[r²SCAN] LaAuGe (P6₃mc, No. 186): volume = 23.9 Å³ per atom [experiment: volume 23.45 Å³/atom (diffraction)]
[r²SCAN] SrOsF6 (P-1): volume = 13.0 Å³ per atom
[r2SCAN+rVV10] La₃Sb₂Se (P-3m1, No. 164): volume = 32.5 Å³ per atom
[r²SCAN] LaRuSn₂ (Cmcm, No. 63): volume = 23.6 Å³ per atom